Simulation summary

When the barium tin hafnium oxide BaSnHf2O6 (P4/mmm) is calculated with DFT (PBEsol), the mean atomic volume is 14 Å3/atom.

We ran PET-MAD-S 1.6 (machine-learned potential) on Sc3PS7 (R3m) (at 4 GPa) and found that its mean atomic volume is 22 Å3/atom.

We ran PBE+U on NiVOF5 (P3_2) and found that its mean atomic volume is 13 Å3/atom.

We ran PET-OMAD-S (machine-learned potential) on Al5InAsSb5 (Cm) and found that its mean atomic volume is 29 Å3/atom.

When the cadmium mercury selenide Cd2HgSe3 (I-4m2) is calculated with Stillinger-Weber (force field), the mean atomic volume is 28 Å3/atom.

When WMo2VSO7 (Cm) is calculated with DFT-LDA, the mean atomic volume is 12 Å3/atom.

We ran DFT (PBEsol) on ordered Mg0.25Cd0.25Zn0.5O (P3m1) (P3m1 order with 10% unlike pairs) and found that its mean atomic volume is 13 Å3/atom.

We ran r2SCAN meta-GGA on HfNbSi2 (Immm) and found that its mean atomic volume is 17 Å3/atom.

When L12 ScPt3 (Pm-3m) is calculated with r2SCAN meta-GGA, the mean atomic volume is 16 Å3/atom. When it is measured, the volume is 15.45 Å³/atom (diffraction).

When ordered MoS1.5Te0.5 (P3m1) (+0.75% uniaxial strain along [0001]) is calculated with PBE+D3(BJ), the mean atomic volume is 19 Å3/atom.

When intermetallic TaW (Cmmm) (+3% uniaxial strain along [100]) is calculated with RPBE, the mean atomic volume is 17 Å3/atom.

We ran MACE-MPA-0 (machine-learned potential) on ordered Sn0.25Si0.75O2 (Cmmm) and found that its mean atomic volume is 9 Å3/atom.

When barium nickel fluoride (BaNiF4) (Cmc2_1) is calculated with DFT (PBEsol), the mean atomic volume is 14 Å3/atom. Experimentally, it has a volume of 14.59 Å³/atom (296 K, diffraction).

When SiGe (P3m1) is calculated with DFT-LDA, the mean atomic volume is 21 Å3/atom.

We ran SevenNet-l3i5 (machine-learned potential) on potassium hexabromoselenate (K2SeBr6) (Fm-3m) (+2.25% biaxial strain in the (001) plane) and found that its mean atomic volume is 35 Å3/atom. Experiment gives unstrained K2SeBr6 (Fm-3m) a volume of 30.91 Å³/atom (diffraction).

When the titanium iridium niobium oxide TiIr2NbO8 (Cmmm) (at 4 GPa) is calculated with DFT (PBE), the mean atomic volume is 11 Å3/atom.

When K2Te3 (Pnma) is calculated with PET-OMAD-S (machine-learned potential) (remark: doubtful), the mean atomic volume is 36 Å3/atom. Experiment gives it a volume of 38.32 Å³/atom (diffraction).

We ran optB88-vdW on β-quartz germanium dioxide (at 6 GPa) and found that its mean atomic volume is 15 Å3/atom. Measurements on GeO2 (P42/mnm) at ambient pressure find a volume of 9.22 Å³/atom (diffraction).

When the lutetium palladium germanide Lu4PdGe8 (Pmm2) (at 5 GPa) is calculated with CHGNet 0.3.0 (machine-learned potential), the mean atomic volume is 19 Å3/atom.

When intermetallic TiTaRu2 (Fm-3m) is calculated with r2SCAN meta-GGA, the mean atomic volume is 15 Å3/atom.

We ran PET-MAD-S 1.6 (machine-learned potential) on the gallium aluminum nitride Ga2AlN3 (P3m1) (+1.6% biaxial strain in the (10-10) plane) and found that its mean atomic volume is 11 Å3/atom.

We ran DFT (PBEsol) on intermetallic CoCuAl (P3m1) and found that its mean atomic volume is 12 Å3/atom.

When rhombohedral bismuth ferrite (R3c) is calculated with vdW-DF-C09, the mean atomic volume is 12 Å3/atom. In experiments on it, the volume is 12.48 Å³/atom (diffraction).

We ran MACE-MPA-0 (machine-learned potential) on the niobium vanadium silicide NbV2Si6 (C222) (at 2 GPa) and found that its mean atomic volume is 13 Å3/atom.

We ran SevenNet-l3i5+D3(BJ) (machine-learned potential) on ordered Ba0.5Ca0.5TiO3 (Imm2) and found that its mean atomic volume is 12 Å3/atom.

When cadmium sulfide (CdS) (P6_3/mmc) (+1% biaxial strain in the (11-20) plane) is calculated with PET-OMat-S (machine-learned potential), the mean atomic volume is 21 Å3/atom. In experiments on unstrained CdS (F-43m), the volume is 24.81 Å³/atom (diffraction).

When B2 YZn (Pm-3m) is calculated with RPBE, the mean atomic volume is 24 Å3/atom. In the lab, YZn (Pm-3m) shows a volume of 22.56 Å³/atom (diffraction).

When θ-CuGa2 (+3% biaxial strain in the (001) plane) is calculated with PET-OMat-S (machine-learned potential), the mean atomic volume is 16 Å3/atom. As measured, unstrained CuGa2 (P4/mmm) has a volume of 15.59 Å³/atom (diffraction).

When ordered Ga0.25In0.75N (P3m1) is calculated with GFN1-xTB (tight binding), the mean atomic volume is 16 Å3/atom.

When CaOs4Sb12 skutterudite is calculated with PET-OMAD-S (machine-learned potential), the mean atomic volume is 24 Å3/atom.

When the titanium iridium platinum silicide Ti2IrPtSi4 (Pm) (+1% uniaxial strain along [010]) is calculated with PET-MAD-S 1.6 (machine-learned potential), the mean atomic volume is 15 Å3/atom.

When ordered Sr0.5Ca0.5Pd2As2 (C2/m) is calculated with DFT (PBEsol), the mean atomic volume is 19 Å3/atom.